At the DFT-PBEsol level, Ge-site Sb in tetragonal hafnium germanate [P-42<sub>1</sub>m] (1 of 4 replaced) shows an energy of substitution of 1.76 eV.
Experimentally, NbTe2 (C2/m) has a volume of 26.20 Å³/atom (diffraction). According to DFT (LDA), 1T-niobium(IV) telluride has a volume per atom of 24.9 A^3/atom.
At the DFT-r2SCAN level, the neutral F self-interstitial in rhombohedral scandium(III) fluoride [R-3c] (32-atom host supercell) shows a calculated max. energy gap near E<sub>F</sub> of 4.908 eV and a calculated energy gap between occupied and unoccupied states of 1.652 eV.
According to DFT-PBEsol, neutral N at an interstitial site in trigonal Pd<sub>3</sub>Ni<sub>3</sub>Ge<sub>2</sub>Si [P31m] (27-atom host supercell) has a density of states within about 0.4 eV of the Fermi energy of 0.329 states/eV per atom.
At the DFT-HSE06 level, a neutral Ti vacancy (7-fold site) in Ti2Ru3Sb2 [R3m] (28-atom cell) shows a calculated max. energy gap near E<sub>F</sub> of 0.702 eV and a calculated energy gap between occupied and unoccupied states of 0.000 eV.
At the DFT-r2SCAN level, orthorhombic Pb<sub>2</sub>CdSnS<sub>4</sub> [Pmm2] shows a calculated energy gap between occupied and unoccupied states of 0.000 eV.
At the DFT-r2SCAN level, tetragonal YRh<sub>2</sub>Sn [I4/mmm] shows a density of states within about 0.2 eV of the Fermi energy of 0.375 states/eV per atom and a mean magnitude of the group velocity on the Fermi surface of 5.742 10⁵ m/s.
According to optB86b-vdW, Sc2ZrNiAu2Al3 [Amm2] has a density of states within about 0.2 eV of the Fermi energy of 0.466 states/eV per atom.